{"compound": "Zr2N", "space_group": "P4_2/mnm, no. 136", "method": "r²SCAN+rVV10", "crystallographic density Dx [g/cm³]": 6.78, "E_coh [eV/atom]": 7.02, "density of states at the Fermi level [per eV per atom]": 0.43}
{"compound": "PtRhF6", "space_group": "P-1, no. 2", "method": "DFT-r2SCAN", "bulk elastic modulus [GPa]": 56}
{"compound": "beta-Ti3Au", "method": "DFT-r2SCAN", "calculated bandgap [eV]": 0.0, "experiment": "band gap 0 eV (A15, a metal, no gap)"}
{"compound": "Sr2CoMnO5", "space_group": "P4/mmm, no. 123", "method": "DFT-r2SCAN", "volume per atom [Å3/atom]": 12}
{"compound": "KCr2F6", "space_group": "P-1, no. 2", "method": "r²SCAN+U", "highest magnetic moment on any atom [μB]": 3.12, "μ_0M_s [T]": 0.00, "energy gain of the FM state over the most stable alternative spin configuration [meV per magnetic atom]": -2}
{"compound": "Ti2Ga2Al3Ge", "space_group": "P-4m2", "method": "DFT-r2SCAN", "crystallographic density Dx [g/cm³]": 5.22, "E_hull (compound itself excluded from the hull) [meV/atom]": -32, "E_coh [eV/atom]": 4.15, "density of states at the Fermi level [per eV per atom]": 0.21}
{"compound": "SrCr(BO3)2", "space_group": "P-1, no. 2", "method": "r²SCAN+U", "ΔEf [eV/atom]": -2.7}
{"compound": "RbP2N3S", "space_group": "C2/m, no. 12", "method": "r²SCAN+rVV10", "ΔEf [eV/atom]": -0.8}
{"compound": "Sc2OsPt3Zn2", "space_group": "R3m, no. 160", "method": "DFT-r2SCAN", "volume per atom [Å3/atom]": 15}
{"compound": "Cs2PdO2", "space_group": "Immm, no. 71", "method": "r²SCAN+rVV10", "ΔEf [eV/atom]": -1.1}
{"compound": "LiW2BO8", "space_group": "P2, no. 3", "method": "DFT-r2SCAN", "volume per atom [Å3/atom]": 12}
{"compound": "Lu2TcO5", "space_group": "C2/m, no. 12", "method": "DFT-r2SCAN", "net magnetization [Bohr magnetons per atom]": 0.0}
{"compound": "NpIr2Si2", "space_group": "P4/nmm", "method": "DFT-r2SCAN", "crystallographic density Dx [g/cm³]": 13.32, "E_hull (compound itself excluded from the hull) [meV/atom]": -115, "E_coh [eV/atom]": 6.62, "density of states at the Fermi level [per eV per atom]": 0.49}
{"compound": "SiAs2", "space_group": "Fmm2, no. 42", "method": "r²SCAN+rVV10", "ΔEf [eV/atom]": 0.0, "experiment": "SiAs2 (Pbam): formation enthalpy -11.1 kJ/mol (298 K, direct synthesis drop calorimetry)"}
{"compound": "vacancy-ordered double perovskite Cs2PtCl6", "method": "HSEsol", "volume per atom [Å3/atom]": 30, "experiment": "volume 29.41 Å³/atom (diffraction)"}
{"compound": "HfMo4Sb4", "space_group": "I4/m", "method": "DFT-r2SCAN", "ΔEf [eV/atom]": -0.1}